Calculated properties

Crystal	Symmetry	Theory	Result	experiment
HfSnSe₄	C2/m, no. 12	PBE+D3(BJ)	average layer-to-layer distance 6.014 Å	-
SrHg	R3̄m, no. 166	GGA-PBEsol	cell volume per atom 30.1 A^3/atom	SrHg (Pm-3m): volume 30.93 Å³/atom (diffraction)